BaPtAs2 [Cmcm] | DFT (PBEsol) | atomic volume: 22.8 Å³ per atom
Pb$_4$S$_3$Se$_2$Sn [No. 139], -2% uniaxial strain along [110] | PET-MAD-S 1.6 (machine-learned potential) | atomic volume: 27.1 Å³ per atom
InGa2BSb4 [P-4m2] | MACE-MPA-0 (machine-learned potential) | atomic volume: 27.9 Å³ per atom
Pt$_8$Ti [No. 139] | GFN1-xTB (tight binding) | atomic volume: 16.8 Å³ per atom; vs experimental value: volume = 14.96 Å³/atom (diffraction)
ZrTi2Mo [P4/mmm] | WC | atomic volume: 17.4 Å³ per atom
tungsten(IV) oxide [No. 141] | rev-vdW-DF2 | atomic volume: 10.9 Å³ per atom; vs experimental value: WO2 (P21/c): volume = 11.09 Å³/atom (diffraction)
CoF$_6$Ti [No. 225] | DFT (PBEsol) | atomic volume: 14.3 Å³ per atom
Al$_2$HfO$_6$Sr [No. 187] | DFT (r2SCAN) | atomic volume: 13.1 Å³ per atom
Al$_2$GaP$_3$ [No. 156] | MACE-MPA-0 (machine-learned potential) | atomic volume: 20.8 Å³ per atom
AlPt$_3$ [No. 139] | EAM (force field) | atomic volume: 15.0 Å³ per atom
Ba$_2$GeSe$_4$ [No. 11] | DFT (PBEsol) | atomic volume: 30.0 Å³ per atom; vs experimental value: volume = 30.72 Å³/atom (diffraction)
Au$_2$C$_3$S$_3$ [No. 2] | DFT (r2SCAN) | atomic volume: 17.8 Å³ per atom
Te$_4$Ti$_3$ [No. 12] | DFT-LDA | atomic volume: 22.6 Å³ per atom
HfSiO4 [Cmmm], -1.2% biaxial strain in the (010) plane | hybrid DFT (HSE06) | atomic volume: 9.8 Å³ per atom; vs experimental value: unstrained HfSiO4 (I41/amd): volume = 10.73 Å³/atom (diffraction)
chalcopyrite AISe, +1.6% uniaxial strain along [001] | DFT (r2SCAN) | atomic volume: 28.1 Å³ per atom; vs experimental value: unstrained AgInSe2 (I-42d): volume = 27.27 Å³/atom (diffraction)
Cu2InGaS4 [I-42m] | DFT (PBEsol) | atomic volume: 19.5 Å³ per atom
CLaSi$_2$V$_2$ [No. 123] | vdW-DF3-opt1 | atomic volume: 15.2 Å³ per atom
Mg$_2$S$_2$Te$_3$Zn$_3$ [No. 160], -3% uniaxial strain along [1-100] | PET-MAD-S 1.6 (machine-learned potential) | atomic volume: 26.1 Å³ per atom
Au$_3$KLiNaP$_2$ [No. 160] | DFT (PBEsol) | atomic volume: 21.7 Å³ per atom
Nb$_3$Pd$_4$ [No. 139] | MACE-MPA-0 (machine-learned potential) | atomic volume: 16.6 Å³ per atom
4H-stannic sulfide | rev-vdW-DF2 | atomic volume: 23.1 Å³ per atom
Nb$_2$Ti [No. 194] | rMS-RPBEl | atomic volume: 18.5 Å³ per atom
AgAlSiTe4 [I-4] | hybrid DFT (HSE06) | atomic volume: 31.0 Å³ per atom
FeMn$_4$Ni$_4$Pt [No. 99] | PET-OMat-S (machine-learned potential) (remark: doubtful: it relaxed to a cell whose proportions differ from the given one's by over 8%) | atomic volume: 12.7 Å³ per atom